First-principles data

compound & space group & system & functional & remark & result & lab value \\
\hline
Mg6SnAl & P4/mmm & +1.5% biaxial strain in the (100) plane, other dimensions held & r²SCAN & - & electronic density of states near the Fermi level (within about 0.2 eV) 0.400 states/eV per atom; energy difference ΔE with respect to the unstrained lattice 3.570 meV atom⁻¹; average in-plane stress (tensile positive) 1.667 GPa & - \\
AgTlGeF6 & F-43m & on the lattice of NaTlGeF6 & GGA-PBEsol & - & compression modulus 70 GPa & - \\
In$_2$ZrCl$_6$ & #162 & - & rev-vdW-DF2 & - & formation enthalpy -1.54 eV/atom & - \\
PtZn2Ge & P63/mmc & +1.5% biaxial strain in the (0001) plane & PET-OMat-S (machine-learned potential) & - & average volume per atom 16.8 Å³/atom & - \\
Nb$_8$Co & #69 & at 4 GPa & GGA-PBEsol & - & average volume per atom 16.3 Å³/atom & - \\
PdBiSn & #160 & - & revTPSS & doubtful & average electron speed at the Fermi level 7.937 10⁵ m/s & - \\
MgZr$_4$N$_5$ & #71 & +3% biaxial strain in the (001) plane & BEEF-vdW & - & calculated electronic band gap 0.00 eV & - \\
Ba$_4$AsS$_3$ & #221 & +1.2% biaxial strain in the (111) plane & r²SCAN & - & lattice parameter a 6.513 Å; ρ 4.332 g/cm^3; avg. NN distance r$_{NN}$ 3.256 Å; min. Ba–1NN distance 3.256 Å; first-shell Ba bond distance (max.) 3.256 Å; out-of-plane strain normal to (111) -1.157 % & - \\
Fe$_4$AuGeC$_2$ & #187 & - & SevenNet-0 (machine-learned potential) & - & frequency of the lowest Γ-point optical mode (negative values denote imaginary frequencies) 49.22 cm⁻¹ & - \\
Nb7Ru & I4/mmm & - & GFN1-xTB (tight binding) & - & Voigt–Reuss–Hill shear modulus 44.05 GPa; isotropic Young's modulus in the Voigt–Reuss–Hill (VRH) scheme 117.6 GPa; elastic stiffness coefficient c$_{11}$ 178.7 GPa; elastic stiffness coefficient c$_{12}$ 85.22 GPa; elastic stiffness coefficient c$_{13}$ 92.37 GPa; elastic stiffness coefficient c$_{33}$ 169.1 GPa & - \\
NiCo$_2$Ir$_2$ZnGa$_2$ & #99 & - & BEEF-vdW & - & electronic density of states near the Fermi level (within about 0.2 eV) 0.525 states/eV per atom; DOS spin polarization near E$_F$ -38.02 %; maximum site-projected spin moment 0.972 μ_B & - \\
Pt$_5$Cu & #189 & - & GGA-PBEsol & - & average volume per atom 14.6 Å³/atom & - \\
Ti$_4$AlC$_2$Se & #187 & - & rSCAN & doubtful: it includes the strain energy of another functional's geometry & formation enthalpy -1.02 eV/atom & - \\
GeTe & #194 & - & GGA-PBEsol & - & average volume per atom 26.2 Å³/atom & GeTe (Fm-3m): volume 26.81 Å³/atom (diffraction) \\
C4H4N8 & P21/c & at 1.5 GPa & BEEF-vdW & - & electron effective mass m* 1.75 m_0 & - \\
TaIr2 & Cmmm & - & GGA-PBEsol & - & electronic density of states near the Fermi level (within about 0.2 eV) 0.487 states/eV per atom & - \\
Fe3CoPt2 & P2/m & -3.6% biaxial strain in the (010) plane & GGA-PBEsol & - & lattice parameter a 4.236 Å; unit-cell edge length b 2.820 Å; c 6.168 Å; ρ 14.00 g/cm^3; avg. NN distance r$_{NN}$ 2.428 Å; min. Pt–1NN distance 2.545 Å & - \\
Mo$_3$S$_4$Se$_2$ & #8 & +3% biaxial strain in the (001) plane, other dimensions held & HSE06+D3 & - & calculated minimum direct energy gap 1.921 eV; energy difference ΔE with respect to the unstrained lattice 15.60 meV atom⁻¹; average in-plane stress (tensile positive) 4.332 GPa & - \\
UOS & P4/nmm & - & PET-OMat-S (machine-learned potential) & - & Voigt–Reuss–Hill shear modulus 60.19 GPa; isotropic Young's modulus in the Voigt–Reuss–Hill (VRH) scheme 154.3 GPa; elastic stiffness coefficient c$_{11}$ 208.4 GPa; elastic stiffness coefficient c$_{12}$ 80.51 GPa; elastic stiffness coefficient c$_{13}$ 82.85 GPa; elastic stiffness coefficient c$_{33}$ 159.0 GPa & - \\
PdNi$_2$Si$_4$ & #166 & - & mBEEF & - & electronic density of states near the Fermi level (within about 0.2 eV) 0.262 states/eV per atom & - \\
Y$_2$NiZn & #123 & - & HISS & - & compression modulus 74 GPa & - \\
Mo$_4$VCo$_5$ & #123 & - & MACE-MPA-0 (machine-learned potential) & - & compression modulus 231 GPa & - \\
VHfTaS6 & R-3 & R-3 order with 100% unlike pairs & rev-vdW-DF2 & - & formation enthalpy -1.28 eV/atom & - \\
C$_4$H$_6$N$_2$O$_4$ & #2 & at 1 GPa & r²SCAN+D3(BJ)-ATM & doubtful & m$_h$* (harmonic average over directions) 3.212 m_0 & - \\
SrAg4 & I4/mmm & +1.6% biaxial strain in the (100) plane & GGA-PBEsol & - & electronic density of states near the Fermi level (within about 0.2 eV) 0.385 states/eV per atom; energy difference ΔE with respect to the unstrained lattice 0.811 meV atom⁻¹; average in-plane stress (tensile positive) 0.274 GPa & - \\
Y$_2$VCo$_2$ & #71 & - & PET-OMat-S (machine-learned potential) & - & average volume per atom 18.4 Å³/atom & - \\
TaAgZn6 & P4/mmm & - & PET-MAD-S 1.6 (machine-learned potential) & - & elastic stiffness coefficient c$_{44}$ 52.23 GPa; Poisson's ratio (Hill) 0.354; polycrystalline P-wave velocity 3.969 km/s; transverse sound velocity v$_t$ of the polycrystalline aggregate 1.885 km/s; Debye characteristic temperature from elastic data 256.7 K & - \\
Ag$_3$SbO$_4$ & #15 & - & r²SCAN & - & ρ 6.706 g/cm^3; avg. NN distance r$_{NN}$ 2.010 Å; lattice parameter a 10.47 Å; unit-cell edge length b 4.958 Å; c 10.72 Å; lattice parameter β (conventional cell) 115.0 ° & - \\
Pd$_3$Co & #194 & -0.75% biaxial strain in the (0001) plane & MACE-MPA-0 (machine-learned potential) & - & energy difference ΔE with respect to the unstrained lattice 1.540 meV atom⁻¹; average in-plane stress (tensile positive) -2.298 GPa & - \\
Cs$_2$AgSiBr$_5$Cl & #107 & - & r²SCAN & - & formation enthalpy -1.31 eV/atom & - \\
Pd$_4$Cu$_3$Ge & #139 & +2.4% biaxial strain in the (001) plane & LDA & - & electronic density of states near the Fermi level (within about 0.2 eV) 0.334 states/eV per atom & - \\
CoPd$_2$ & #12 & spins alternating (010) planes & AM05 & doubtful: it includes the strain energy of another functional's geometry & energy relative to the ferromagnetically initialized state 201.9 meV per Co atom & - \\